Simulation summary

* Ge2N2O (space group Cmc2_1), +1.5% (001) biaxial strain: PW91 (remark: doubtful) hole effective mass (harmonic mean over directions) 1.619 m0
* beta-NaS (space group P6_3/mmc), +1% (0001) biaxial strain: PET-OMat-S (machine-learned potential) mean atomic volume 23 Å3/atom; vs measured: unstrained NaS (R-3m): volume = 26.23 Å³/atom (diffraction)
* zavaritskite (BiOF) (space group P4/nmm): r2SCAN meta-GGA a-axis lattice constant 3.746 Å, cell parameter along the c axis 6.207 Å, volumetric mass density 9.305 g/cm³, mean nearest-neighbour (NN) spacing 2.435 Å, min. NN distance for Bi 2.277 Å; vs measured: a = 3.75, c = 6.23 Å (zavaritskite), density = 9.21 g/cm³ (zavaritskite, calculated from X-ray cell)
* NiFe5 (space group P-3m1): DFT (PBEsol) DOS within ~0.2 eV of E_F 1.121 states/eV per atom, spin polarisation in the vicinity of the Fermi level -51.95 %, largest atomic spin magnetic moment 2.530 μB
* Pb2Si3C3Sn2 (space group R3m): r2SCAN meta-GGA mean atomic volume 19 Å3/atom
* PdRuSi2 (space group P2_1): DFT (PBE) (remark: doubtful: it includes the strain energy of another functional's geometry) E_f -0.5 eV per atom
* Lu4PN3 (space group Pm-3m): PET-MAD-S 1.6 (machine-learned potential) lowest optical-branch frequency at the BZ center (negative for an imaginary mode) 73.10 cm⁻¹
* MgSn2CdO4 (space group Imm2): MACE-MPA-0 (machine-learned potential) E_f -1.5 eV per atom